DFT results

crystal, symmetry, case, functional, remark, result, experiment
MnSn, P4/mmm, -, DFT (PBEsol), doubtful: it includes the strain energy of another functional's geometry, formation enthalpy 0.31 eV/atom, -
Rb2PtI6, Fm-3m, +1.5% biaxial strain in the (001) plane, PET-MAD-S 1.6+D3(BJ) (machine-learned potential), -, strain-induced change in total energy 0.998 meV atom⁻¹; half-trace of the in-plane stress tensor (compression negative) 0.250 GPa, -
Al1 O3 Sc1, Cm, -, r2SCAN meta-GGA, doubtful, harmonic mean of the directional hole effective masses 1.621 m0, -
Bi1 Sc1 Se1 Te2, -, ultrathin sheet, AM05, "doubtful: the k-points may have missed a band edge, or a crossing of bands", ionization potential 5.39 eV, -
C, R-3m, started as R-3m (form 1), PET-OMat-S (machine-learned potential), doubtful: it includes the strain energy of another functional's geometry, structural energy difference relative to the P63/mmc form -3.11 meV atom⁻¹, -
O2 V1, P3̄m1, -, PBE+D3(BJ), -, V/N 10.9 Å^3/atom, O2 V1 (P21/c): volume 9.79 Å³/atom (diffraction)
CoPt3Ge4, Pm, -, MACE-MPA-0 (machine-learned potential), -, incompressibility 150 GPa, -
Ga5AlAs6, C222, -1% biaxial strain in the (001) plane, MACE-MPA-0 (machine-learned potential), -, V/N 23.4 Å^3/atom, -
cubic HfO₂, Fm3̄m, -, DFT-LDA, -, average electron effective mass 0.79 m0, -
C1 Pb1 Si1 Sn1, R3m, lattice parameters set to GeSiCSn values, rev-vdW-DF2, -, mean nearest-neighbour distance 2.178 Å; mean distance between the Pb site and its first-shell neighbors 2.744 Å, -
zinc blende ZnO, -, -, RPBE+D4+SOC, -, V/N 12.0 Å^3/atom, ZnO (P63mc): volume 11.80 Å³/atom (diffraction)
O4 Si1 Ti1, F4̄3m, -, r2SCAN meta-GGA, -, V/N 20.5 Å^3/atom, -
Al1 Nb2 O8 Sc1, Cm, lattice parameters set to LuAlNb₂O₈ values, r2SCAN meta-GGA, -, mean nearest-neighbour distance 1.916 Å; average distance from the Sc site to its 6 nearest neighbors 2.108 Å, -
Co3 Ir1, P6̄m2, "(0001) biaxial strain, ε_∥ = +2%, ε_⊥ = 0", DFT (PBE), -, theoretical E_gap 0.00 eV, -
Cd2ZnS2Se, I-4m2, -, DFT (PBEsol), -, a-axis length 4.047 Å; unit-cell parameter c 17.45 Å; density 5.034 g/cm^3; mean nearest-neighbour distance 2.455 Å, -
L12 Fe₃Ni, -, under uniaxial strain of +0.5% in the [001] direction, DFT (PBEsol), -, D(E) averaged from about 0.2 eV below to about 0.2 eV above E_F 1.415 states/eV per atom; mean Fermi velocity ⟨v_F⟩ 2.591 10⁵ m/s; spin polarization near the Fermi level 15.58 %; highest spin moment of any atom 1.827 Bohr magnetons; strain-induced change in total energy 0.090 meV atom⁻¹; stress along the uniaxial loading direction (positive for tension) 0.691 GPa, -